{"formula": "Sr3NiO", "sg": "Pm-3m", "xc": "r²SCAN+rVV10", "E_form [eV per atom]": -0.99}
{"formula": "C12H4I4O2S4", "sg": "P-1", "lab value": "volume = 17.76 Å³/atom (300 K, diffraction)", "xc": "r²SCAN+rVV10+SOC", "atomic volume [Å³/atom]": 16.6}
{"formula": "CrFrS2", "sg": "R-3m, #166", "xc": "HSE06 hybrid DFT", "bulk elastic modulus [GPa]": 56}
{"formula": "Al4SiC4", "sg": "P63mc, #186", "case": "at 4.5 GPa", "xc": "DFT (PBEsol)", "CBM effective mass [m₀]": 0.32}
{"formula": "MnNa2TeO6", "sg": "R3, #146", "case": "spins antiparallel between neighbouring (10-11) planes", "xc": "M08-HX", "calculated E_gap [eV]": 7.21}
{"formula": "PtSnS4", "sg": "P3m1, #156", "case": "biaxially strained by -3% in the (0001) plane, cell otherwise fixed", "xc": "rev-vdW-DF2", "mean nearest-neighbour distance [Å]": 2.464, "shortest Pt–neighbor distance in the first coordination shell [Å]": 2.384, "longest Pt–neighbour distance in the first coordination sphere [Å]": 2.390}
{"formula": "Ag2MgTeSe4", "sg": "P2/m, #10", "xc": "DFT (PBEsol)", "density of electronic states g(E) within roughly 0.4 eV on either side of the Fermi level [states/eV per atom]": 0.334, "energy per atom referenced to the Imma-ordered phase with 46% unlike pairs [meV atom⁻¹]": -0.266}
{"formula": "NbTe2", "sg": "P-6m2", "case": "-3% uniaxial strain along [1-100], other dimensions held", "xc": "rVV10", "density of electronic states g(E) within roughly 0.4 eV on either side of the Fermi level [states/eV per atom]": 0.809, "E_strain [meV atom⁻¹]": 7.198, "tension-positive uniaxial stress [GPa]": -3.030}
{"formula": "Ag2BeSiTe3S", "sg": "P1, #1", "xc": "DFT (PBEsol)", "bulk elastic modulus [GPa]": 58}
{"formula": "Al6N5As", "sg": "R3, #146", "case": "(0001) biaxial strain, ε = -0.5%", "xc": "r2SCAN meta-GGA", "CBM effective mass [m₀]": 0.27}
{"formula": "C8H10N2O6", "sg": "P1, #1", "case": "uniaxial [100] strain of +1.2%", "xc": "r²SCAN+D3(BJ)", "CBM effective mass [m₀]": 4.95}
{"formula": "Ni5PdPtCo", "sg": "P4/mmm, #123", "case": "uniaxial [110] strain of +1%", "xc": "r2SCAN meta-GGA", "density of electronic states g(E) within roughly 0.2 eV on either side of the Fermi level [states/eV per atom]": 0.980, "spin polarization around the Fermi energy [%]": -68.03, "largest local magnetic moment (spin contribution) [μ_B]": 2.086}